compound & space group & case & method & remark & formation energy [eV per atom] & lab value \\
\hline
cubic Ba₃WSe₆ & Fm-3m, No. 225 & - & DFT (PBE) & doubtful: it includes the strain energy of another functional's geometry & -1.1 & - \\
tetragonal GeSb₂Te₄ & I-4m2, No. 119 & - & DFT (PBE) & - & 0.0 & GeSb2Te4 (layered tetradymite-like, R-3m): formation enthalpy = -79.14 kJ/mol (298 K, silver-saturated, extrapolated from 455-505 K, EMF of galvanic cells) \\
tetragonal Hf₂MoN₃ & I4/mmm, No. 139 & - & DFT (PBEsol) & - & -1.4 & - \\
trigonal ordered AlSe₀.₅S₀.₅ & P3m1, No. 156 & - & PBE+D4 & - & -0.8 & - \\
tetragonal Mg₂SnSiN₄ & I-4, No. 82 & - & DFT (LDA) & doubtful: it includes the strain energy of another functional's geometry & -1.0 & - \\
trigonal BiSbTe₂ & P3m1, No. 156 & - & r2SCAN+rVV10 & - & -0.2 & - \\
rhombohedral LaLuH₆ & R-3m, No. 166 & - & PBE+D3(BJ) & doubtful: it includes the strain energy of another functional's geometry & -0.6 & - \\
tetragonal TiSiO₄ & I4₁md, No. 109 & - & DFT (r2SCAN) & doubtful: it includes the strain energy of another functional's geometry & -3.1 & - \\
cubic Ag₂Se & Fm-3m, No. 225 & - & DFT (LDA) & - & 0.0 & Ag2Se (P212121): formation enthalpy = -42.72 kJ/mol (powder, 298.15 K, EMF of solid-state galvanic cells) \\
monoclinic NaHTi₂O₅ & Cm, No. 8 & - & DFT (r2SCAN) & doubtful: it includes the strain energy of another functional's geometry & -2.6 & - \\
triclinic Ge₂BiSbTe₅ & P1, No. 1 & P1-ordered, unlike-pair fraction 44% & PET-OMat-S (machine-learned potential) & - & -0.1 & - \\
trigonal ordered CdSe₀.₂₅Te₀.₇₅ & P3m1, No. 156 & - & RPBE & - & -0.5 & - \\
cubic Cu₃GaN & Pm-3m, No. 221 & - & PET-OMAD-S (machine-learned potential) & - & 0.2 & - \\
orthorhombic RbMnZrF₇ & Cmcm, No. 63 & - & PBE+U & - & -3.6 & - \\
Na2VSiO5 & P4/nmm & - & PBE+U & - & -2.7 & - \\
monoclinic Ba₃Fe₂Ge₄O₁₄ & C2, No. 5 & - & PBE+U & - & -2.4 & - \\